compound	space group	case	observed	method	remark	result
Ir₃Ru	Pm3̄m, No. 221	-	-	GGA-PBEsol	-	mean atomic volume 13.9 Å³/atom
RhPS	P2₁3, No. 198	-	-	PET-OMAD-S (machine-learned potential)	-	formation enthalpy -0.84 eV atom⁻¹
SbBN₂	P4̄m2, No. 115	-	-	LDA	doubtful: it relaxed to a cell whose proportions differ from the given one's by over 8%	formation enthalpy 0.11 eV atom⁻¹
powellite (calcium molybdate)	-	+3% uniaxial deformation along [110], cell otherwise fixed	unstrained CaMoO4 (scheelite, I41/a): highest zone-centre phonon = 880 cm⁻¹ (powder, Raman)	PET-OMAD-S (machine-learned potential)	without LO-TO splitting	ω_max(Γ) 856 cm⁻¹
ordered SnPbSe₀.₅Te₁.₅	R3m, No. 160	-	-	r²SCAN+rVV10	-	formation enthalpy -0.42 eV atom⁻¹
Ir2CuSn	Fm-3m	-	-	HSE06	-	mean atomic volume 14.8 Å³/atom
ordered PbS₀.₈Te₀.₂	P3m1, No. 156	-	-	r²SCAN	-	density 6.045 g/cm3; mean nearest-neighbour distance 2.827 Å; a-axis length 5.034 Å; length of lattice vector c 32.35 Å; Pb-site bond length averaged over the 4 nearest neighbours 2.924 Å
ZrSnO₄	Cmmm, No. 65	-	-	HSE06	-	largest Zr–ligand distance in the first coordination shell 2.108 Å
Nb₅VMo₂	C2, No. 5	-	-	SOGGA	-	electronic density of states near the Fermi level (within about 0.4 eV) 1.040 states/eV per atom; energy of mixing ΔE_mix (reference states: V₃Mo and Nb₃Mo, both in space group Immm) 23.76 meV/atom
KRbHgTe	F-43m	-	-	r²SCAN	-	mean atomic volume 38.0 Å³/atom
Pb₆S₅Te	C2/m, No. 12	-	-	GGA-PBEsol	-	elastic-constant Debye temperature T_D 214.2 K
HfNb2Te6	P-31m	-	-	r²SCAN+D3(BJ)	-	mean atomic volume 27.8 Å³/atom
CdCu	P4/mmm	-	-	TPSS	-	electronic density of states near the Fermi level (within about 0.2 eV) 0.254 states/eV per atom; average electron speed at the Fermi level 13.85 10⁵ m/s
ordered Ga₀.₂Al₀.₈N	I4̄, No. 82	at p = 2.5 GPa	-	HSE06+BSE	-	index of refraction at 589 nm (excitons included) 2.221
Hf₃SnO₈	I4̄2m, No. 121	+3.6% (001) biaxial strain, out-of-plane dimension fixed	-	r²SCAN+D3(BJ)-ATM	-	strain energy 50.91 meV/atom; mean in-plane stress (negative in compression) 18.84 GPa
CdAt2	R-3m	at 1 GPa	-	optB88-vdW	without LO-TO splitting	ω_max(Γ) 122 cm⁻¹
Hf6ZrTiRh4	I4mm	-	-	HSE06	-	formation enthalpy -0.70 eV atom⁻¹
Ti3C2V	P63/mmc	-	-	SevenNet-0 (machine-learned potential)	-	lowest optical-branch frequency at the BZ center (negative for an imaginary mode) 31.60 cm⁻¹
Mg5Zn	P-6m2	-	-	HSE06	-	formation enthalpy 0.00 eV atom⁻¹
Mg2GeSe4	Fd-3m	at 1.5 GPa	-	PBEsol+U	without LO-TO splitting	ω_max(Γ) 318 cm⁻¹
EuPo	Fm-3m	-	-	HSE12	doubtful	computed E_g 1.49 eV
calcium pyroniobate	C2/m, No. 12	-	-	PET-OMAD-S (machine-learned potential)	without LO-TO splitting	ω_max(Γ) 856 cm⁻¹
In3AlN3Sb	P3m1	on the lattice of In3AlN3As	-	WC	-	computed E_g 0.00 eV
PbSb₂SnO₆	R3, No. 146	-	-	B1WC	-	computed E_g 3.13 eV